First-principles data

NbTa2C3(10-10) surface [P-3m1], 5.4 Å slab; rev-vdW-DF2 (remark: doubtful: it includes the strain energy of another functional's geometry); surface energy σ 3.76 J/m^2
Sn2CGe [R3m], (11-20) surface, 7.9 Å film; GGA-PBE; surface energy σ 0.51 J/m^2
AlGa5SbP5 [Cm]; GGA-PBE; crystal density 4.061 g/cc; ⟨d_NN⟩ 2.401 angstrom; lattice constant a 20.64 angstrom; length of lattice vector b 3.978 angstrom; cell length c 6.888 angstrom; lattice angle β of the conventional cell 109.4 °
alpha-NaS; GGA-PBE; computed E_g (direct) 1.648 eV
RhK2F6, (10-10)-oriented slab, approximately 10 Å thick, with Rb on the outermost K sites; GGA-PBEsol; net spin moment 0.11 μ_B/atom
Zr4NbN5 [C2/m], O substituting for N (next to 6 Zr), 20% O; GGA-PBE; electronic DOS in a window of about ±0.4 eV centered on the Fermi energy 0.352 states/eV per atom
Ga5P2As3(100) surface [Imm2], 5.9 Å slab; PBEsol+D3; EA 4.91 eV
AlScO3 [R3c]; GGA-PBEsol; static dielectric constant κ 15.2
wurtzite AlAs(11-20) surface, 12.0 Å slab; HSE; computed VBM–CBM gap 2.24 eV; vs lab value: bulk AlAs (F-43m): band gap = 2.16 eV
Ti2GeSi3 [C2]; GGA-PBEsol; minimum interatomic distance 2.535 angstrom
V2TiHfO8 [Pm]; revTPSS; net spin moment 0.17 μ_B/atom
A7 Sb, Pb_Sb, 1 out of 32; DFT-LDA (remark: doubtful); electronic DOS in a window of about ±0.4 eV centered on the Fermi energy 0.223 states/eV per atom
Sn3ZrHfS5Se5 [P3m1]; PBE+D3(BJ); E_f -0.89 eV per atom
marcasite-type CoTe2(001) surface, 9.8 Å slab; GGA-PBEsol; electronic DOS in a window of about ±0.2 eV centered on the Fermi energy 0.643 states/eV per atom; highest spin magnetic moment among all atomic sites 0.007 Bohr magnetons
rutile TiO2(100) surface [P42/mnm], 6.9 Å slab; r²SCAN; surface energy σ 1.07 J/m^2; vs lab value: TiO2 (rutile, P42/mnm): mean surface energy = 2.2 J/m² (calorimetry)
AuKCl4 [P21/c]; GGA-PBE; E_f -0.96 eV per atom; vs lab value: formation enthalpy = -609 kJ/mol, or -1.052 eV/atom (isoperibol solution calorimetry)